Calculations on IrNb3 (space group No. 223) with PBEsol yield a V/N of 17 Å^3/atom. Experimentally, IrNb3 (Pm-3n) has a volume of 16.89 Å³/atom (diffraction).